Simulation summary

SrCu2Sn2 [C2/m], +2% uniaxial strain along [001] by PBEsol -> density of states within about 0.2 eV of the Fermi energy 0.379 states/eV per atom, ΔE vs. the undeformed cell 2.593 meV/atom, longitudinal stress in uniaxial tension (+) or compression (−) 2.107 GPa
Sr2CoO3 [Immm] by HSE06 -> magnetic moment 0.17 μ_B/atom
KSSe<sub>2</sub>Sn [P-1] by PBEsol (remark: doubtful) -> average high-frequency dielectric constant 6.561, n<sub>avg</sub> (long-wavelength limit, mean over directions) 2.561
CHfMoN<sub>2</sub>Zr [Cmcm], at 16 gigapascals by PBEsol -> density of states within about 0.4 eV of the Fermi energy 0.496 states/eV per atom
Mg<sub>5</sub>O<sub>6</sub>Zn [P-6m2] by SevenNet-0 (machine-learned potential) -> formation energy per atom -2.47 eV atom⁻¹
NiAs-type aluminum arsenide [P6<sub>3</sub>/mmc] by PBEsol (remark: without LO-TO splitting) -> highest Γ-point phonon frequency 389 1/cm; vs measured: AlAs (zinc blende, F-43m): highest zone-centre phonon 363 cm⁻¹ (Raman)
CoFeSiTi [F-43m], -0.75% (001) biaxial strain by PBEsol -> atomic volume 11.2 A^3/atom
Nb2RuCo [P4/mmm] by PBEsol -> elastic-constant Debye temperature T<sub>D</sub> 317.6 K
ordered Mg<sub>0.25</sub>Cd<sub>0.75</sub>S<sub>0.5</sub>Se<sub>0.5</sub> [R3m], at 6 gigapascals by vdW-DF3-opt1 -> calculated E<sub>g</sub>^dir 0.850 eV
InTi [Pmma] by r²SCAN -> electron-phonon coupling strength λ 0.411, conduction-electron mean free path at 300 K 3.782 nm
CrNZr<sub>2</sub> [R-3m] by PBEsol -> elastic stiffness constant C<sub>12</sub> 79.09 GPa, elastic stiffness constant C<sub>13</sub> 63.48 GPa, elastic stiffness constant C<sub>33</sub> 205.5 GPa, elastic stiffness constant C<sub>44</sub> 36.18 GPa, largest on-site spin moment 1.792 μB, Poisson's ratio from the Hill-averaged bulk and shear moduli 0.300
CoNiCu4 [P4/mmm] by MACE-MPA-0 (machine-learned potential) -> lowest zone-center optical phonon frequency (negative if imaginary) 88.65 1/cm
Sr2CdCl6 [P-31m], at 1.5 GPa by rev-vdW-DF2 -> calculated E<sub>g</sub>^dir 3.496 eV
ZrGe (zirconium monogermanide) [Cmcm], -1.5% (001) biaxial strain by r²SCAN -> distance from Zr to its farthest first-shell neighbor 2.969 angstrom, relative change in the (001) interplanar spacing 1.355 %
Ba<sub>4</sub>OTe<sub>3</sub> [Pm-3m] by r2SCANh -> calculated bandgap energy 1.85 eV
Ag<sub>2</sub>CaSe<sub>4</sub> [I4<sub>1</sub>/a] by PBEsol -> density of states within about 0.4 eV of the Fermi energy 0.310 states/eV per atom, VRH shear modulus G 8.83 GPa, isotropic Young's modulus in the Voigt–Reuss–Hill (VRH) scheme 24.79 GPa, elastic stiffness constant C<sub>11</sub> 52.81 GPa, elastic stiffness constant C<sub>12</sub> 28.22 GPa, elastic stiffness constant C<sub>13</sub> 54.72 GPa
ordered ZnSe<sub>0.2</sub>Te<sub>0.8</sub> [R3m] by PBEsol -> formation energy per atom -0.44 eV atom⁻¹
ordered Ba<sub>0.5</sub>Sr<sub>0.5</sub>Te [P4/mmm], -2% strain applied along the [001] axis by HSE06 -> calculated bandgap energy 2.33 eV
B<sub>2</sub>GaP<sub>3</sub> [P3m1] by SCAN -> calculated E<sub>g</sub>^dir 1.585 eV
P<sub>2</sub>PtSr [P2/m] by optB88-vdW -> formation energy per atom -0.95 eV atom⁻¹
AlGaSe<sub>3</sub>TeZn [P1] by PBEsol -> lowest zone-center optical phonon frequency (negative if imaginary) 70.28 1/cm, average high-frequency dielectric constant 7.923, n<sub>avg</sub> (long-wavelength limit, mean over directions) 2.815
TiAs [P63/mmc], +1.5% uniaxial strain along [11-20] by PBEsol -> atomic volume 16.9 A^3/atom
HfZr2Ni [P4/mmm], on the lattice of HfZr2Pd by PBEsol (remark: without LO-TO splitting) -> highest Γ-point phonon frequency 171 1/cm
As<sub>3</sub>Mg<sub>4</sub>Na [R-3m] by PBEsol -> crystallographic density D<sub>x</sub> 3.122 g/cm³, nearest-neighbor distance averaged over all atoms 2.666 angstrom, a-axis lattice constant 4.383 angstrom, c-axis lattice parameter 33.09 angstrom, Mg-site bond distance averaged over the first neighbor shell 2.659 angstrom